As measured, CdP2 (P43212) has a thermal conductivity of 15 W/(m K) (single crystal, 300 K). CdP2 (Cmc21) (temperature: 300) was studied in r²SCAN+rVV10, where its r2SCAN Boltzmann-transport lattice thermal conductivity κl along the best-conducting direction at room temperature equals 4.80 W/(m K), its lattice contribution to the thermal conductivity at room temperature (directional average, single isotope per element, r2SCAN + BTE) equals 4.80 W/(m K), its 4-phonon to total scattering rate ratio for heat-carrying modes (phonon BTE, r2SCAN, 300 K) equals 15.0 %, its thermal-conductivity-weighted median phonon mean free path at room temperature from r2SCAN BTE calculations equals 230.6 nm, its BTE-calculated LTC along the a axis at room temperature using r2SCAN equals 4.67 W/(m K) and its component of the lattice thermal conductivity tensor along b at room temperature (DFT-r2SCAN, BTE) equals 4.80 W/(m K).

Within PBE0, of the electrons alone, at long wavelengths, RbLuZnF6 (Imma) is found to have a birefringence of 0.019 and an optical index n of 1.388.

The (001) surface plane of In4Bi3 (P21/m) was studied in r²SCAN+rVV10, where its E_surf equals 0.49 J/m2.

Within Boltzmann equation in r²SCAN+rVV10, ordered W0.5Mo0.5Te2 (P-6m2) (temperature: 300) (remark: relaxed again to a c axis 7% shorter than its try's) is found to have a κl,avg (300 K, phonon BTE, r2SCAN) of 17.58 W/(m K), a lattice thermal conductivity along the least conductive direction at room temperature (BTE, r2SCAN) of 1.70 W/(m K), a max/min LTC anisotropy at room temperature (DFT-r2SCAN + BTE) of 15.01, a r2SCAN BTE mode-averaged phonon linewidth normalized by frequency at room temperature of 0.40 % and a Wigner coherence term as a fraction of the total lattice thermal conductivity at room temperature (r2SCAN, Boltzmann transport) of 0.00 %.

Within HSE06, on the structure from r²SCANh, KHI2 (P21/m) is found to have an electronic contribution to the relative permittivity at the HSE06 level of 2.97.

Within r2SCAN, ZnSi3ON4 (C2/m) is found to have a magnetic moment per atom of 0.00 μB per atom.

Within r2SCAN, DyTaN2S (P3m1) (remark: 4f moments left out) is found to have a magnetic moment per atom of 0.00 μB per atom.

SrPbLa2Ga2O8 (P21) was studied in HSE06, where its calculated electronic band gap equals 4.91 eV.